- MgZn2O3 (P3m1), P3m1 order with 33% unlike pairs: DFT-PBE average volume per atom 12.3 Å³/atom
- ordered NbS₁.₂₅Se₀.₇₅ (P3m1, No. 156), +3% biaxial strain in the (0001) plane: r2SCAN+D3(BJ) average volume per atom 21.4 Å³/atom
- ordered Ga₀.₅Al₀.₅N (P3m1, No. 156), -0.5% biaxial strain in the (0001) plane: PET-OMat-S (machine-learned potential) average volume per atom 11.1 Å³/atom
- yttrium gallium nitride Y₅Ga₂N₇ (R3m, No. 160): PET-OMat-S (machine-learned potential) average volume per atom 16.6 Å³/atom
- β-Mn₂V₂O₇ (C2/m, No. 12): DFT-PBEsol average volume per atom 12.1 Å³/atom [expt.: volume = 12.85 Å³/atom (diffraction)]
- cobalt bromide CoBr₂ (P3̄m1, No. 164), spins alternating (0001) planes: DFT (LDA) average volume per atom 20.2 Å³/atom
- ordered In₀.₅Al₀.₅As₀.₅Sb₀.₅ (Pmm2, No. 25), +2.4% biaxial strain in the (001) plane: PET-MAD-S 1.6 (machine-learned potential) average volume per atom 29.3 Å³/atom
- antifluorite K₂Se (Fm3̄m, No. 225): PET-OMAD-S+D3(BJ) (machine-learned potential) average volume per atom 34.5 Å³/atom [expt.: volume = 37.69 Å³/atom (diffraction)]
- magnesium gallium aluminum oxide Mg₃GaAlO₆ (R3m, No. 160), +1% uniaxial strain along [0001]: r2SCAN+rVV10 average volume per atom 10.8 Å³/atom
- Ru3Co3Ni (R3m): DFT-PBEsol average volume per atom 11.9 Å³/atom
- Bi (C2/m): DFT-PBEsol average volume per atom 32.7 Å³/atom [expt.: Bi (R-3m): volume = 34.99 Å³/atom (4 K, diffraction)]
- lanthanum boride LaB₆ (Pm3̄m, No. 221), -2% biaxial strain in the (111) plane: DFT-r2SCAN average volume per atom 10.0 Å³/atom [expt.: unstrained LaB6 (Pm-3m): volume = 10.26 Å³/atom (diffraction)]
- ZrAgGe (I4/mmm): DFT-PBEsol average volume per atom 17.9 Å³/atom
- ZrSn₃S₄Se₄ (P3m1, No. 156): PBE+D3(BJ) average volume per atom 23.8 Å³/atom
- indium telluride InTe (P6₃/mmc, No. 194): PBE+D3(BJ) average volume per atom 35.4 Å³/atom [expt.: InTe (Fm-3m): volume = 29.22 Å³/atom (diffraction)]
- VMoN2 (P4/mmm), at 3 GPa: PET-OMat-S (machine-learned potential) average volume per atom 9.4 Å³/atom
- TiTaRu₂ intermetallic (P4/mmm, No. 123), -1% biaxial strain in the (110) plane: AM05 average volume per atom 14.6 Å³/atom
- B20 CoSi (P213), at 6 GPa: DFT-r2SCAN average volume per atom 10.3 Å³/atom
- Na2LiSb3S6 (P2/m): DFT-PBEsol average volume per atom 20.8 Å³/atom
- rubidium oxide RbO (P6̄2m, No. 189): DFT-r2SCAN average volume per atom 21.0 Å³/atom
- ordered NaCrP₀.₂₅As₀.₇₅ (Pmm2, No. 25): PET-OMat-S (machine-learned potential) average volume per atom 19.4 Å³/atom
- Al2PAs (P3m1): DFT (LDA) average volume per atom 21.2 Å³/atom
- ordered In₀.₅Sc₀.₅N (P4̄m2, No. 115), -0.5% biaxial strain in the (001) plane: SevenNet-l3i5+D3(BJ) (machine-learned potential) average volume per atom 14.8 Å³/atom
- IrCu2 (I4/mmm), -0.5% biaxial strain in the (110) plane: CHGNet 0.3.0 (machine-learned potential) average volume per atom 13.0 Å³/atom
- strontium bismuth tantalum oxide Sr₂BiTaO₆ (R3̄, No. 148): SevenNet-l3i5 (machine-learned potential) average volume per atom 15.3 Å³/atom
- HgZnAl6 (P4/mmm): DFT-PBEsol average volume per atom 16.8 Å³/atom
- indium cobalt bismuth sulfide InCo₃BiS₂ (R3̄m, No. 166), -3% biaxial strain in the (0001) plane: DFT-PBEsol average volume per atom 15.0 Å³/atom
- zinc gallium sulfide ZnGa₂S₄ (P1, No. 1): PET-MAD-S 1.6 (machine-learned potential) average volume per atom 20.9 Å³/atom
- ordered Cd₀.₅Zn₀.₅S (P6₃mc, No. 186), P3m1 order with 50% unlike pairs: DFT-PBE average volume per atom 22.9 Å³/atom
- B2 CuZr, +0.8% uniaxial strain along [110]: MACE-MPA-0 (machine-learned potential) average volume per atom 17.5 Å³/atom
- yttrium scandium aluminum nitride YScAl₂N₄ (Cm, No. 8): DFT-PBE average volume per atom 11.2 Å³/atom
- hexagonal-diamond Ge (P63/mmc): DFT-PBEsol average volume per atom 22.8 Å³/atom [expt.: Ge (Fd-3m): volume = 22.63 Å³/atom (diffraction)]